First-principles data

We ran PBEsol on tetragonal Li5Pt3Sb3 (I-4m2, tetragonal) and found that its volume per atom is 16.4 Å^3/atom.
When Sr2Ni5Si3 (P-3m1) is calculated with r²SCAN+rVV10, the volume per atom is 16.6 Å^3/atom.
When Dy2AlSi2 (Immm) is calculated with r2SCAN, the volume per atom is 20.2 Å^3/atom.
When Sr2CrMoO6 (Fm-3m) is calculated with r2SCAN, the volume per atom is 11.9 Å^3/atom.
When rhombohedral sodium antimonate (NaSbO3) (R-3c, rhombohedral) is calculated with r2SCAN, the volume per atom is 11.4 Å^3/atom. As measured, NaSbO3 (R-3) has a volume of 12.92 Å³/atom (diffraction).
We ran PBE on rhombohedral Na4HgTlSb (R3m, rhombohedral) and found that its volume per atom is 29.2 Å^3/atom.
We ran r2SCAN on hexagonal Li2PdSi3 (P6_3/mmc, hexagonal) and found that its volume per atom is 14.5 Å^3/atom.
When orthorhombic LaIr3Ga2 (Cmmm, orthorhombic) is calculated with r2SCAN, the volume per atom is 17.8 Å^3/atom.
When LiZn2Al (Fm-3m) is calculated with PBE, the volume per atom is 15.1 Å^3/atom.
We ran HSE06 on tetragonal Sr2ScTaO6 (I4/m, tetragonal) and found that its volume per atom is 13.1 Å^3/atom.
We ran r²SCAN+rVV10 on tetragonal K2PtAt6 (I4/mmm, tetragonal) and found that its volume per atom is 40.4 Å^3/atom.
We ran r2SCAN on Pt5CdSb (P4/mmm) and found that its volume per atom is 17.4 Å^3/atom.
When monoclinic LaCuSe2 (P2_1/c, monoclinic) is calculated with r2SCAN, the volume per atom is 23.4 Å^3/atom. When LaCuSe2 (P21/c) is measured, the volume is 23.06 Å³/atom (diffraction).
When RbLiSe (P4/nmm) is calculated with r²SCAN+rVV10, the volume per atom is 26.0 Å^3/atom.
We ran r²SCAN+rVV10 on tetragonal Rb2PdH4 (I4/mmm, tetragonal) and found that its volume per atom is 20.6 Å^3/atom. Measurements on Rb2PdH4 (P42/mnm) find a volume of 20.60 Å³/atom (diffraction).
We ran r2SCAN on tetragonal V5NiGe2 (I4/mcm, tetragonal) and found that its volume per atom is 13.4 Å^3/atom.